DFT results

Fe4Ir in I4/m, +1% uniaxial strain along [110]
functional: DFT (PBEsol)
volume: 12 Å³/atom

AgHg2InSe4 in I-42m, -2% biaxial strain in the (001) plane
functional: DFT-LDA
volume: 27 Å³/atom

NbW in Fd-3m, -2% uniaxial strain along [001]
functional: DFT (PBEsol)
volume: 16 Å³/atom

Sn$_2$Ir$_2$Mg in P$\bar{3}$m1
functional: HISS
volume: 18 Å³/atom

Na2MgCl4 in Cmmm
functional: PET-OMat-S (machine-learned potential)
volume: 25 Å³/atom

C$_2$Si$_3$Ge$_5$ in R3m
functional: DFT (PBEsol)
volume: 17 Å³/atom

TiSrO$_3$ in R$\bar{3}$, biaxially strained by +3% in the (10$\bar{1}$0) plane
functional: DFT (PBEsol)
volume: 13 Å³/atom
experiment: unstrained TiSrO3 (Pm-3m): volume = 11.85 Å³/atom (diffraction)

Sn$_2$TiS$_6$ in P$\bar{3}$1m
functional: DFT-LDA
volume: 20 Å³/atom

CoTa$_2$ in I4/mcm
functional: LAK
volume: 16 Å³/atom
experiment: volume = 15.49 Å³/atom (diffraction)

Cu2O in Pn-3m, +2.25% uniaxial strain along [111]
functional: PET-OMAD-S (machine-learned potential)
volume: 13 Å³/atom
experiment: unstrained Cu2O (Pn-3m): volume = 12.97 Å³/atom (diffraction)

AlGa$_2$PSb$_2$ in P3m1, biaxially strained by -2% in the (10$\bar{1}$0) plane
functional: DFT (PBEsol)
volume: 25 Å³/atom

Hg$_2$SeTe in R3m, biaxially strained by +3% in the (11$\bar{2}$0) plane
functional: DFT (PBEsol)
volume: 33 Å³/atom